First-principles data

Within BLYP, B1 lithium chloride (uniaxial [111] strain of -2%) (remark: without LO-TO splitting) is found to have a highest phonon wavenumber at q = 0 (without LO–TO splitting) of 133 cm^-1. Experiment gives LiCl (Fm-3m) a highest zone-centre phonon of 201 cm⁻¹ (film, far-infrared transmission).
tetragonal Co$_2$NiSi$_6$ (I4/mmm) ((001) plane strained biaxially by -2.4%) was studied in PET-OMat-S (machine-learned potential) (remark: without LO-TO splitting), where its highest phonon wavenumber at q = 0 (without LO–TO splitting) equals 394 cm^-1.
Within MACE-MPA-0 (machine-learned potential), B2 ScPt (Pm-3m) (remark: without LO-TO splitting) is found to have a highest phonon wavenumber at q = 0 (without LO–TO splitting) of 147 cm^-1.
Within DFT-PBE, Mg2ZnO3 (P-3m1) (remark: without LO-TO splitting) is found to have a highest phonon wavenumber at q = 0 (without LO–TO splitting) of 600 cm^-1.
Within PET-OMat-S (machine-learned potential), Ti4WCN4 (P3m1) (remark: without LO-TO splitting) is found to have a highest phonon wavenumber at q = 0 (without LO–TO splitting) of 650 cm^-1.
Within GFN1-xTB (tight binding), orthorhombic HfN$_5$V$_4$ (Immm) (remark: without LO-TO splitting) is found to have a highest phonon wavenumber at q = 0 (without LO–TO splitting) of 709 cm^-1.
YCoGa5 (P4/mmm) (at 1.5 GPa) was studied in PET-MAD-S 1.6 (machine-learned potential) (remark: without LO-TO splitting), where its highest phonon wavenumber at q = 0 (without LO–TO splitting) equals 258 cm^-1.
Within r2SCAN+rVV10, trigonal ordered WS$_{1.5}$Se$_{0.5}$ (P$\bar{3}$m1) (remark: without LO-TO splitting) is found to have a highest phonon wavenumber at q = 0 (without LO–TO splitting) of 437 cm^-1.